Simulation summary

Calculations on Ga2RhRu (Fm-3m, #225) with WC yield an atomic volume of 13 Å³ per atom.

With BLYP, we obtain for HfNbO4 (P-4m2, #115) (+0.75% uniaxial strain along [100]) an atomic volume of 12 Å³ per atom.

With SevenNet-0 (machine-learned potential), we obtain for CaMg2Bi2 (P-3m1) (-3% uniaxial strain along [11-20]) an atomic volume of 31 Å³ per atom. In the lab, unstrained CaMg2Bi2 (P-3m1) shows a volume of 29.57 Å³/atom (173 K, diffraction).

With GGA-PBEsol, we obtain for ordered Ru3Ge0.5Sn0.5 (R-3m, #166) an atomic volume of 14 Å³ per atom.

With MACE-MPA-0+D3(BJ) (machine-learned potential), we obtain for GeN2Zn (R3m, #160) (-2% uniaxial strain along [0001]) an atomic volume of 12 Å³ per atom. In the lab, unstrained GeN2Zn (Pna21) shows a volume of 11.40 Å³/atom (diffraction).

With GGA-PBE, we obtain for ordered MgS0.5Se0.25Te0.25 (P3m1, #156) (-4.5% biaxial strain in the (0001) plane) an atomic volume of 25 Å³ per atom.

With GGA-PBE, we obtain for AgNiP (Pnma, #62) an atomic volume of 14 Å³ per atom.

Calculations on ordered Al0.75In0.25N (I4/mmm, #139) with SevenNet-l3i5 (machine-learned potential) yield an atomic volume of 10 Å³ per atom.

With MACE-MPA-0 (machine-learned potential), we obtain for A15 Mo3Pt (Pm-3n) an atomic volume of 16 Å³ per atom. Experimentally, it has a volume of 15.50 Å³/atom (diffraction).

Calculations on RbTlMnO4 (P1) with PBE+U yield an atomic volume of 21 Å³ per atom.

Calculations on C12CdNa (P6/mmm, #191) with GGA-PBEsol yield an atomic volume of 13 Å³ per atom.

Calculations on OPd (F-43m, #216) with r²SCAN yield an atomic volume of 14 Å³ per atom. Measurements on OPd (P42/mmc) find a volume of 12.23 Å³/atom (diffraction).